Calculated properties

| compound | symmetry | case | theory | remark | result | observed |
|---|---|---|---|---|---|---|
| tetragonal Pb2TiSnO6 | #87 | under an applied pressure of 8 GPa | GGA-PBEsol | - | atomic volume 12.2 Å³ per atom | - |
| cubic Cu4ICl3 | #215 | - | GFN1-xTB (tight binding) | - | effective mass of electrons 0.34 m₀ | - |
| rhombohedral Ge3SiO8 | #148 | (10-10)-plane biaxial strain: -3% | HSE06@PBE | - | calculated min. direct gap 4.050 eV | - |
| Cr3SiO8 | Pmmm | +0.8% uniaxial strain along [001] | PET-OMat-S (machine-learned potential) | - | atomic volume 9.6 Å³ per atom | - |
| tetragonal CdVO3 | #99 | - | SCAN | - | net magnetic moment μ 0.18 μB/atom | CdVO3 (Pnma): net moment = 0.2 μB/atom (roughly, at 2 K, by SQUID magnetometry, on a polycrystal) |
| WNb3S8 | P-6m2 | +1% biaxial strain in the (0001) plane | PBE+D3(BJ) | doubtful | DOS within ~0.4 eV of EF 0.519 states/eV per atom | - |
| rutile SnO2 | #136 | (001) plane strained biaxially by +3.6%, remaining dimensions unchanged | rigid-ion Morse (force field) | without LO-TO splitting | highest optical phonon frequency at Γ 761 cm^-1 | unstrained SnO2 (rutile, P42/mnm): highest zone-centre phonon = 776 cm⁻¹ (single crystal, B2g, Raman) |
| tetragonal Ni2Cu3Al3 | #99 | - | GGA-PBE | - | DOS within ~0.2 eV of EF 0.401 states/eV per atom | - |
| Ge9Si | I-4m2 | - | GFN1-xTB (tight binding) | - | elastic stiffness constant C44 40.55 GPa; ν_VRH 0.287; empirical Vickers hardness estimate 5.155 GPa; speed of sound (longitudinal, polycrystalline) 4.936 km s⁻¹; aggregate shear-wave velocity VS 2.698 km s⁻¹; Debye temperature ΘD from the average sound velocity 310.0 K | - |
| trigonal CaBe2As2 | #164 | - | r²SCAN | - | atomic volume 17.7 Å³ per atom | - |
| rhombohedral Ag2SiTeO6 | #146 | (0001)-plane biaxial strain: +1.2% | LDA | - | atomic volume 12.0 Å³ per atom | - |
| Al3NbC4 | Cmmm | - | PET-OMat-S (machine-learned potential) | - | bulk modulus 211 GPa | - |
| hexagonal Ba2H3NO6 | #189 | +1% [0001] uniaxial strain | r²SCAN | - | effective mass of electrons 3.69 m₀ | - |
| rhombohedral Al2AsSb | #160 | -2% [11-20] uniaxial strain | optB88-vdW | - | calculated band gap Eg 0.38 eV | - |
| triclinic KCoSi3O8 | #2 | - | PBE+U | - | atomic volume 15.0 Å³ per atom | - |
| rhombohedral Sc4AlN5 | #166 | - | GGA-PBEsol | - | cell parameter a 3.113 Å; c lattice constant 37.96 Å; D_calc 4.329 g/cm^3; average nearest-neighbour interatomic distance 2.188 Å | - |
| 4H-Au | #194 | - | GGA-PBEsol | - | D_calc 19.23 g/cm^3; average nearest-neighbour interatomic distance 2.868 Å; cell parameter a 2.868 Å; c lattice constant 9.547 Å; Au-site bond length averaged over the 12 nearest neighbours 2.887 Å | Au (ccp, Fm-3m): density = 19.32 g/cm³ (293 K) |
| trigonal CaMg2Bi2 | #164 | - | r²SCAN | - | atomic volume 30.3 Å³ per atom | volume = 29.57 Å³/atom (173 K, diffraction) |
| rhombohedral FeSnS3 | #160 | - | vdW-DF-C09 | not the ground state | atomic volume 18.4 Å³ per atom | - |
| monoclinic MgCdZn2Se4 | #6 | - | GGA-PBE | - | cell parameter a 6.870 Å; b-axis lattice constant 4.172 Å; c lattice constant 7.209 Å; D_calc 4.689 g/cm^3; average nearest-neighbour interatomic distance 2.520 Å; conventional unit cell angle β 90.02 deg | - |
| Mg2CdZnO4 | Pm | +1.6% biaxial strain in the (001) plane | GGA-PBEsol | doubtful | average high-frequency dielectric constant 4.225; static refractive index n(0) averaged over directions 2.055 | - |
| orthorhombic MnCuF4 | #65 | - | r²SCAN | - | net magnetic moment μ 0.67 μB/atom | - |
| trigonal Ga2CO | #156 | under an applied pressure of 2.5 GPa | GGA-PBE | - | DOS within ~0.2 eV of EF 0.128 states/eV per atom | - |
| hexagonal WReS2Se2 | #187 | - | PBE+D3(BJ) | - | E_form -0.47 eV/atom | - |